DFT results

At the isotropic Eliashberg theory in PBEsol level, tetragonal GaPtNi4As (P4/mmm) shows a superconducting critical temperature T_c from the isotropic Eliashberg equations of 0.0 K. According to isotropic Eliashberg theory in PBEsol, cubic IrSrSi (P213) has a superconducting critical temperature T_c from the isotropic Eliashberg equations of 9.6 K. Experiment gives AlBaGe (P-6m2) a superconducting temperature of 6.3 K (by magnetic susceptibility, on a pressed powder). At the isotropic Eliashberg theory in PBEsol level, hexagonal AlBaGe (P63/mmc) shows a superconducting critical temperature T_c from the isotropic Eliashberg equations of 6.3 K. At the isotropic Eliashberg theory in PBEsol level, Rh3InPbSe2 (R-3m) shows a superconducting critical temperature T_c from the isotropic Eliashberg equations of 0.0 K. At the isotropic Eliashberg theory in PBEsol level, cubic Bi3Ac4Po (Pm-3m) shows a superconducting critical temperature T_c from the isotropic Eliashberg equations of 0.0 K. At the isotropic Eliashberg theory in PBEsol level, hexagonal Ti2Hf (P6/mmm) shows a superconducting critical temperature T_c from the isotropic Eliashberg equations of 1.1 K. Experiment gives TaSnS2 (P63/mmc) a superconducting temperature of 2.95 K. At the isotropic Eliashberg theory in PBEsol level, hexagonal TaSnS2 (P-6m2) shows a superconducting critical temperature T_c from the isotropic Eliashberg equations of 0.2 K. At the isotropic Eliashberg theory in PBEsol level, orthorhombic Al2Sr3Ge2 (Immm) shows a superconducting critical temperature T_c from the isotropic Eliashberg equations of 0.0 K.